## Bi2Sb4Se6Te3, 2D sheet, biaxial strain ε_∥ = -1.2%
HSE06@PBE results
computed band gap: 1.33 eV

## trigonal AlGa3N5PSc2 [P3, no. 143], (11-20) biaxial strain, ε = +4.5%
GW (G₀W₀@PBE) results
computed band gap: 2.98 eV

## Cd3ZnS4 [P-43m]
B3LYP results
computed band gap: 2.53 eV

## ZrTi3O8 [C2/m]
GW (G₀W₀@PBE) results
computed band gap: 3.37 eV

## orthorhombic CaO4S [Cmcm, no. 63]
LDA+U results
computed band gap: 5.49 eV

## rhombohedral O6Sr3W [R-3, no. 148]
HSE03 results
computed band gap: 4.29 eV

## cubic perovskite F3KMg
RPBE results
computed band gap: 7.32 eV

## tetragonal O2Sr [I4/mmm, no. 139]
DFT-PBEsol results
computed band gap: 2.76 eV

## tetragonal CdCs2I6Sn [P4/m, no. 83]
PBE+D3 results
computed band gap: 0.76 eV

## cubic BiO3Rb [Pm-3m, no. 221]
PW91 results
computed band gap: 0.00 eV

## tetragonal O2PbTeTi [P4mm, no. 99]
GW (G₀W₀@PBE) results
computed band gap: 1.26 eV

## cubic ordered CdTe0.75Se0.25 [P-43m, no. 215]
DFT-HSE06 results
computed band gap: 1.05 eV

## rhombohedral AlCTaW [R3m, no. 160]
DFT-PBE results
computed band gap: 0.00 eV

## trigonal AlBN2 [P3m1, no. 156], uniaxial [0001] strain of +2.4%
mBJ results
computed band gap: 5.32 eV

## tetragonal ordered BaZr0.5Ti0.5O3 [P4mm, no. 99], P4mm starting geometry
HSEsol results
computed band gap: 3.86 eV
measured: BaZr0.5Ti0.5O3 (alloy, Pm-3m): band gap 3.3 eV (diffuse reflectance)

## Cu2PI [P-6m2], at 6 GPa
rev-vdW-DF2 results
computed band gap: 0.00 eV